How well do first-principles methods describe C5H8N6O (P-1)?

Volume. Calculations give 8.52 Å³/atom with r2SCAN+rVV10. Experiment gives 8.87 Å³/atom (298 K, diffraction) and 8.69 Å³/atom (98 K, diffraction).